TaHf3CN3 [P4/mmm] by DFT-PBEsol → softest optical mode frequency at q = 0 (negative if unstable) 105.6 cm⁻¹, phonon-limited basal-plane resistivity at 300 K 13.81 uOhm cm, e-ph resistivity at 300 K (I ∥ c) 17.98 uOhm cm, λ_e-ph 0.773, average distance an electron travels between collisions at 300 K 4.952 nm
MgBr2 [R-3m] by r²SCAN+D3(BJ) → softest optical mode frequency at q = 0 (negative if unstable) 95.46 cm⁻¹, isotropic average of the lattice thermal conductivity tensor at 300 K 4.508 W/(m K), 300 K lattice thermal conductivity (LTC) transverse to the c axis 6.336 W/(m K), direction-averaged lattice contribution to the thermal conductivity at 300 K with every element isotopically pure 4.552 W/(m K)
TeAsF [P3m1] by BEEF-vdW → softest optical mode frequency at q = 0 (negative if unstable) 10.65 cm⁻¹
Bi2BaO4 [C2/m] by rVV10 → softest optical mode frequency at q = 0 (negative if unstable) 39.90 cm⁻¹
Sr2PbO4-type SnCd2O4 by PBEsol+D3 → softest optical mode frequency at q = 0 (negative if unstable) 71.68 cm⁻¹
Si [Ia-3], at 4 GPa by WC → softest optical mode frequency at q = 0 (negative if unstable) 137.0 cm⁻¹
Al4NiCo3 [Im-3m] by DFT-HSE06 (remark: doubtful) → softest optical mode frequency at q = 0 (negative if unstable) 171.7 cm⁻¹
Hg4SSe3 [R-3m] by DFT-r2SCAN → softest optical mode frequency at q = 0 (negative if unstable) -108.7 cm⁻¹
PtTiZr2 [P4/mmm] by EAM (force field) → softest optical mode frequency at q = 0 (negative if unstable) 112.9 cm⁻¹
Ti3Ag [Pm-3n], -1% biaxial strain in the (001) plane by DFT-PBEsol → softest optical mode frequency at q = 0 (negative if unstable) 123.7 cm⁻¹
Fe2Si [P-3m1] by DFT-r2SCAN (remark: doubtful) → softest optical mode frequency at q = 0 (negative if unstable) 223.4 cm⁻¹
BiAu4Sr4Sb3 [P-43m] by SevenNet-0 (machine-learned potential) → softest optical mode frequency at q = 0 (negative if unstable) 19.62 cm⁻¹
ordered Sn0.25Ge0.125Si0.625 [P3m1], biaxially strained by +1.6% in the (0001) plane by DFT-r2SCAN → softest optical mode frequency at q = 0 (negative if unstable) 50.04 cm⁻¹
ordered Mg0.25Zn0.75S0.5Te0.5 [C2], ε_[100] = +1.6%, uniaxial by DFT-HSE06 → softest optical mode frequency at q = 0 (negative if unstable) 69.10 cm⁻¹
AgBSe2 [C2/m] by DFT-PBEsol → softest optical mode frequency at q = 0 (negative if unstable) 69.59 cm⁻¹
rhombohedral TiBaO3, ε_[11-20] = +0.5%, uniaxial by DFT-r2SCAN → softest optical mode frequency at q = 0 (negative if unstable) 168.0 cm⁻¹, isotropic average of the lattice thermal conductivity tensor at 300 K 6.806 W/(m K), 300 K lattice thermal conductivity (LTC) transverse to the c axis 6.940 W/(m K), c-axis κ_lat at 300 K 6.539 W/(m K), direction-averaged lattice contribution to the thermal conductivity at 300 K with every element isotopically pure 6.834 W/(m K); vs measured: unstrained TiBaO3 (P4mm): thermal conductivity = 6.2 W/(m K) (300 K), thermal conductivity = 5.5 W/(m K) (in the basal plane, 300 K, steady state), thermal conductivity = 2.6 W/(m K) (single crystal, along c, 295 K, frequency-domain thermoreflectance)